{"formula": "Sr6Ni5O15", "sg": "R32", "xc": "r2SCAN+U", "rms displacement of Sr along c at 298 K [angstrom]": 0.093, "r.m.s. amplitude of thermal vibration of Sr transverse to the c-axis at T = 298 K [angstrom]": 0.081, "rms displacement of Ni along c at 298 K [angstrom]": 0.063, "r.m.s. amplitude of thermal vibration of Ni transverse to the c-axis at T = 298 K [angstrom]": 0.067, "rms displacement of O along c at 298 K [angstrom]": 0.084, "r.m.s. amplitude of thermal vibration of O transverse to the c-axis at T = 298 K [angstrom]": 0.088}
{"formula": "monoclinic Mn2Ta2O7", "sg": "C2/m, No. 12", "xc": "r2SCAN+U", "frequency of the highest phonon mode [cm⁻¹]": 984, "highest LO phonon frequency at Γ [cm⁻¹]": 984, "average phonon frequency [cm⁻¹]": 341, "Debye temperature from the mean phonon frequency [K]": 653, "width of the largest phonon bandgap [cm⁻¹]": 130, "zero-point vibrational energy (ZPVE) [meV per atom]": 63.3}
{"formula": "tetragonal Mg2SiSe4", "sg": "I-42m, No. 121", "xc": "r2SCAN+rVV10", "average on-site IFC (Mg) [N/m]": 96, "average on-site IFC (Si) [N/m]": 258, "average on-site IFC (Se) [N/m]": 132}
{"formula": "orthorhombic CuMgRhO4", "sg": "Imma, No. 74", "case": "T = 600 K", "xc": "DFT-r2SCAN", "median phonon MFP for thermal transport [nm]": 52, "κ-weighted median phonon speed [km/s]": 3.6, "κ-weighted median phonon relaxation time [ps]": 13}
{"formula": "tetragonal Ti2Rh", "sg": "I4/mmm, No. 139", "case": "T = 600 K", "xc": "DFT-r2SCAN", "median phonon MFP for thermal transport [nm]": 15, "κ-weighted median phonon speed [km/s]": 2.6, "κ-weighted median phonon relaxation time [ps]": 5.7}
{"formula": "triclinic Bi2S6O21", "sg": "P-1, No. 2", "xc": "DFT-r2SCAN", "electron Fröhlich coupling constant": 9.33, "average energy of the polar longitudinal-optic modes [meV]": 41}
{"formula": "CdPtCl6", "sg": "P-31c", "case": "at 300 K", "xc": "r2SCAN+rVV10", "frequency below which phonons contribute 50% of κL [cm⁻¹]": 27, "frequency below which phonons contribute 90% of κL [cm⁻¹]": 60}
{"formula": "orthorhombic K2CuVS4", "sg": "Fddd, No. 70", "case": "T = 300 K", "xc": "r2SCAN+rVV10", "median velocity of phonons carrying heat along the worst-conducting direction [km/s]": 1.4, "median relaxation time of heat-carrying phonons along the lowest-κ direction [ps]": 9.8}
{"formula": "orthorhombic arsenic dioxide", "sg": "Pnma, No. 62", "case": "T = 300 K", "xc": "r2SCAN+rVV10", "frequency below which phonons contribute 50% of κL [cm⁻¹]": 56, "frequency below which phonons contribute 90% of κL [cm⁻¹]": 270}
{"formula": "CsCuZrSe3", "sg": "Cmcm", "case": "electrons", "xc": "HSE06 + SOC", "thermoelectric power at 900 K and a carrier density of 1e+18 cm⁻³ [uV/K]": -490, "thermoelectric power at 900 K and a carrier density of 1e+19 cm⁻³ [uV/K]": -503, "thermoelectric power at 900 K and a carrier density of 1e+20 cm⁻³ [uV/K]": -307, "thermoelectric power at 900 K and a carrier density of 1e+21 cm⁻³ [uV/K]": -108}
{"formula": "orthorhombic palladium disulfide", "case": "T = 600 K", "xc": "r2SCAN+rVV10", "phonon thermal conductivity [W/mK]": 10, "kL (no isotope scattering) [W/mK]": 10, "κph with boundary scattering for 100 nm grains [W/mK]": 6.5, "lattice component of thermal diffusivity [mm²/s]": 4.8, "isochoric volumetric heat capacity [MJ/(m³ K)]": 2.10, "anharmonic phonon line width in % of frequency (heat-capacity-weighted average)": 1.6}
{"formula": "orthorhombic Ag2Si2O5", "sg": "Pbcn, No. 60", "xc": "DFT-r2SCAN", "formation energy from the elements [eV/atom]": -2.0}
{"formula": "tetragonal barium molybdate", "sg": "I4_1/amd, No. 141", "case": "electron carriers", "xc": "r2SCAN + SOC", "thermoelectric power at 900 K and a carrier density of 1e+18 cm⁻³ [uV/K]": -654, "thermoelectric power at 900 K and a carrier density of 1e+19 cm⁻³ [uV/K]": -456, "thermoelectric power at 900 K and a carrier density of 1e+20 cm⁻³ [uV/K]": -262, "thermoelectric power at 900 K and a carrier density of 1e+21 cm⁻³ [uV/K]": -95}
{"formula": "norsethite barium magnesium carbonate", "sg": "R-3c, No. 167", "xc": "DFT-r2SCAN", "optical dielectric constant": 2.69, "ε_ionic": 7.66, "index of refraction (n)": 1.64, "birefringence Δn": 0.171, "sub-gap reflectivity R": 0.059, "electronic dipole polarizability [Å³ per formula unit]": 10.5, "experiment": "refractive index = 1.694 (at 589 nm, in the basal plane, 298 K, immersion)"}
{"formula": "rhombohedral MgIn2SnO6", "sg": "R3, No. 146", "xc": "DFT-r2SCAN", "Kurtz–Perry effective second-harmonic generation coefficient dKP [pm/V]": 1.25, "maximum SHG coefficient d for parallel pump and harmonic polarizations [pm/V]": 1.88, "Miller's delta [pm/V]": 0.046}
{"formula": "trigonal cobalt ditelluride", "sg": "P-3m1, No. 164", "xc": "r2SCAN+rVV10", "Δa/a (%) per 1% ΔV/V": 0.15, "percent c-axis strain at 1% volumetric strain": 0.71}